r2SCAN meta-GGA gives Ti4Ta3V [Im-3m] (no spin) an average volume per atom of 16.9 Å³ per atom.
r2SCAN meta-GGA gives Li2Y2MoO5 [P-1, No. 2] an average volume per atom of 11.4 Å³ per atom.
r²SCAN+U gives Fe3CrO6 [C2, No. 5] an average volume per atom of 10.8 Å³ per atom.
r²SCAN+rVV10 gives PtTe2I [P2/m] a calculated density of 7.95 g cm⁻³, an energy above the lowest-energy combination of other phases of 52 meV atom⁻¹, an atomization energy per atom of 3.45 eV atom⁻¹ and a density of states at the Fermi energy of 0.24 per eV per atom.
Experiment gives BiSI (paraelectric phase I, Pnma) a density of 6.75 g/cm³ (X-ray density). r²SCAN+D4 predicts that bismuth thioiodide [P3m1, No. 156] has a calculated density of 6.14 g cm⁻³ and an energy above the lowest-energy combination of other phases of 41 meV atom⁻¹.
r2SCAN meta-GGA gives EuTiO3Br [C2/m] (remark: the magnetic order is undecided) a largest atomic magnetic moment of 5.94 Bohr magnetons, a saturation magnetic polarisation J_s of 0.72 T and an energy of the lowest non-ferromagnetic order relative to the ferromagnetic state of 0.0 meV per magnetic atom.
r2SCAN meta-GGA predicts that CaAgCuO4 [C2/c, No. 15] has a calculated density of 5.53 g cm⁻³ and an atomization energy per atom of 4.19 eV atom⁻¹.
r2SCAN meta-GGA predicts that K4Ag3O4 [C2/m, No. 12] has a calculated density of 4.02 g cm⁻³ and an atomization energy per atom of 2.93 eV atom⁻¹.
In the lab, Sr4Fe4O11 (orthorhombic oxygen-vacancy-ordered perovskite, Cmmm) shows an ordered moment of 3.55 μB (powder, for Fe, neutron diffraction). r²SCAN+U predicts that Sr4Fe4O11 [I4/mmm, No. 139] has a largest atomic magnetic moment of 3.76 Bohr magnetons, a saturation magnetic polarisation J_s of 0.00 T and an energy of the lowest non-ferromagnetic order relative to the ferromagnetic state of -105 meV per magnetic atom.
GGA-PBE predicts that LiScZn2Si2 [P-3m1, No. 164] has a calculated density of 4.17 g cm⁻³, an energy above the lowest-energy combination of other phases of 22 meV atom⁻¹, an atomization energy per atom of 3.21 eV atom⁻¹ and a density of states at the Fermi energy of 0.22 per eV per atom.
GGA-PBE predicts that YNiP [Pnma, No. 62] has a calculated density of 6.10 g cm⁻³, an energy above the lowest-energy combination of other phases of 111 meV atom⁻¹, an atomization energy per atom of 5.28 eV atom⁻¹ and a density of states at the Fermi energy of 0.15 per eV per atom.
r2SCAN meta-GGA predicts that SrSnP2Se6 [P21] has an average volume per atom of 27.2 Å³ per atom.
r²SCAN+D4 predicts that AgScSe2 [R-3m, No. 166] has an E_f of -1.25 eV atom⁻¹.
G0W0 with the Bethe-Salpeter equation (from r²SCAN) gives Cs2NaGaH6 [Fm-3m, No. 225] a lowest zero-momentum exciton energy E_X (G0W0/BSE) of 3.21 eV and a theoretical exciton binding energy included in the optical gap of 0.39 eV.
GGA-PBE predicts that Ba2OsH6 [Fm-3m] has a theoretical bandgap energy of 1.95 eV.
r²SCAN+rVV10 gives Cs2CuHg2O4 [P-1, No. 2] a largest atomic magnetic moment of 0.62 Bohr magnetons, a saturation magnetic polarisation J_s of 0.00 T and an energy of the lowest non-ferromagnetic order relative to the ferromagnetic state of -2 meV per magnetic atom.